First-principles data

Within MS2, tetragonal Bi1 Ca2 Nb1 O6 (P4/mmm) is found to have a mean density of states in a window of roughly ±0.2 eV centred on EF of 0.142 states/eV per atom.
orthorhombic Ca1 Co2 Mn2 Zr1 (Imm2) was studied in LDA, where its mean density of states in a window of roughly ±0.2 eV centred on EF equals 1.161 states/eV per atom, its spin polarization near EF equals -3.80 % and its largest single-site spin moment (m_max) equals 1.536 μ_B.
AlB2-type hafnium diboride (-0.8% uniaxial deformation along [0001]) was studied in r2SCAN, where its mean density of states in a window of roughly ±0.2 eV centred on EF equals 0.097 states/eV per atom, its E(ε) − E(0) equals 0.847 meV atom⁻¹ and its uniaxial tensile stress (negative in compression) equals -3.305 GPa.
orthorhombic Ga3 In5 (Pmmm) was studied in revPBE+D3(BJ), where its mean density of states in a window of roughly ±0.2 eV centred on EF equals 0.421 states/eV per atom.
Within r2SCAN, hexagonal As1 Cr1 Ni1 (P-62m) (shear strain of +6.75% between the [11-20] and [1-100] directions) is found to have a mean density of states in a window of roughly ±0.2 eV centred on EF of 0.269 states/eV per atom, a spin polarization near EF of 9.09 % and a largest single-site spin moment (m_max) of 3.369 μ_B. Measurements on unstrained As1 Cr1 Ni1 (P-62m) find an ordered moment of 1.25 μB (powder, for Cr, neutron diffraction).
Within r2SCAN+rVV10, tetragonal Nb1 O4 Ti1 (P-4m2) (under 6 GPa) is found to have a mean density of states in a window of roughly ±0.2 eV centred on EF of 0.610 states/eV per atom, a spin polarization near EF of 98.20 % and a largest single-site spin moment (m_max) of 0.520 μ_B.
Within rev-vdW-DF2, SnCd3Se2Te2 (P4mm) (+1.6% uniaxial strain along [110], other dimensions held) is found to have a mean density of states in a window of roughly ±0.2 eV centred on EF of 0.266 states/eV per atom, an E(ε) − E(0) of 1.680 meV atom⁻¹ and a uniaxial tensile stress (negative in compression) of 1.437 GPa.
Within LDA, trigonal Sb2 Sr1 Zn2 (P-3m1) is found to have a mean density of states in a window of roughly ±0.2 eV centred on EF of 0.045 states/eV per atom.
monoclinic Ge3 Sn1 (C2/m) was studied in PBE, where its mean density of states in a window of roughly ±0.2 eV centred on EF equals 0.052 states/eV per atom.
GdCo5 (P6/mmm) was studied in WC (remark: not the ground state), where its mean density of states in a window of roughly ±0.2 eV centred on EF equals 1.623 states/eV per atom and its spin polarization near EF equals -73.45 %.
Within PBE, cubic SrNbO3 (ε_biax = +0.75% in the (110) plane) is found to have a mean density of states in a window of roughly ±0.2 eV centred on EF of 0.252 states/eV per atom, an E(ε) − E(0) of 1.215 meV atom⁻¹ and a mean in-plane stress (negative in compression) of 2.100 GPa.
SbAlNP (R3m) (on the lattice of GaAlNP) was studied in PBE, where its mean density of states in a window of roughly ±0.2 eV centred on EF equals 0.293 states/eV per atom and its avg. Fermi velocity vF equals 6.016 10⁵ m/s.
Ni3Cu3Al2 (P-4m2) was studied in PBEsol, where its mean density of states in a window of roughly ±0.2 eV centred on EF equals 0.332 states/eV per atom, its Voigt–Reuss–Hill shear modulus equals 79.59 GPa, its Hill-averaged Young's modulus equals 207.9 GPa, its elastic stiffness coefficient c11 equals 248.1 GPa, its elastic stiffness coefficient c12 equals 133.4 GPa and its elastic stiffness coefficient c13 equals 154.4 GPa.
Within WC, copper (Cu) is found to have a mean density of states in a window of roughly ±0.2 eV centred on EF of 0.299 states/eV per atom and an avg. Fermi velocity vF of 10.88 10⁵ m/s.
hexagonal Re1 Se4 Ta1 (P-6m2) was studied in LDA, where its mean density of states in a window of roughly ±0.2 eV centred on EF equals 0.766 states/eV per atom.
tetragonal Cu1 O2 Sn1 (P4mm) was studied in r2SCAN+D3(BJ), where its mean density of states in a window of roughly ±0.2 eV centred on EF equals 0.407 states/eV per atom and its avg. Fermi velocity vF equals 3.597 10⁵ m/s.
Within LDA, Co (Im-3m) is found to have a mean density of states in a window of roughly ±0.2 eV centred on EF of 1.563 states/eV per atom, an avg. Fermi velocity vF of 2.919 10⁵ m/s, a spin polarization near EF of -79.23 % and a largest single-site spin moment (m_max) of 1.603 μ_B. As measured, Co (Im-3m) has an ordered moment of 1.7 μB (film, for Co).
Within PBEsol, D022 titanium trialuminide (I4/mmm) is found to have a mean density of states in a window of roughly ±0.2 eV centred on EF of 0.436 states/eV per atom, an avg. Fermi velocity vF of 4.599 10⁵ m/s, an isotropically averaged Drude plasma energy of 4.251 eV, a free-carrier plasma energy in the ab plane of 4.363 eV, an intraband plasma energy for polarisation parallel to the c axis of 4.018 eV and a ⟨ρλ⟩ (orientational average) of 14.26 10⁻¹⁶ Ω m².
Within PBE+rVV10L, orthorhombic C3 Ti1 Zr2 (Immm) (keeping the Nb2TiC3 lattice) is found to have a mean density of states in a window of roughly ±0.2 eV centred on EF of 0.143 states/eV per atom.
cubic trivanadium silicide (V3Si) (Pm-3n) (keeping the Cr3Si lattice) was studied in PBEsol, where its mean density of states in a window of roughly ±0.2 eV centred on EF equals 1.349 states/eV per atom.
rhombohedral cobalt aluminide (CoAl) (R-3m) (+1.5% [11-20] uniaxial strain, lateral dimensions fixed) was studied in PBEsol, where its mean density of states in a window of roughly ±0.2 eV centred on EF equals 0.888 states/eV per atom, its avg. Fermi velocity vF equals 3.470 10⁵ m/s, its spin polarization near EF equals -30.62 %, its largest single-site spin moment (m_max) equals 0.660 μ_B, its E(ε) − E(0) equals 2.005 meV atom⁻¹ and its uniaxial tensile stress (negative in compression) equals 3.680 GPa.
Within r2SCAN, bcc iron (ε_biax = +4.5% in the (111) plane) is found to have a mean density of states in a window of roughly ±0.2 eV centred on EF of 0.695 states/eV per atom, an avg. Fermi velocity vF of 4.875 10⁵ m/s, a spin polarization near EF of -59.24 % and a largest single-site spin moment (m_max) of 2.752 μ_B. Experimentally, unstrained Fe (Im-3m) has an ordered moment of 2.2 μB (for Fe, by neutron scattering).
Within r2SCAN, orthorhombic Si4 Ta1 Ti2 Zr1 (Pmmm) is found to have a mean density of states in a window of roughly ±0.2 eV centred on EF of 0.486 states/eV per atom.
Within PBEsol, Nb2RuNiSi2 (R-3m) (remark: doubtful) is found to have a mean density of states in a window of roughly ±0.2 eV centred on EF of 0.303 states/eV per atom.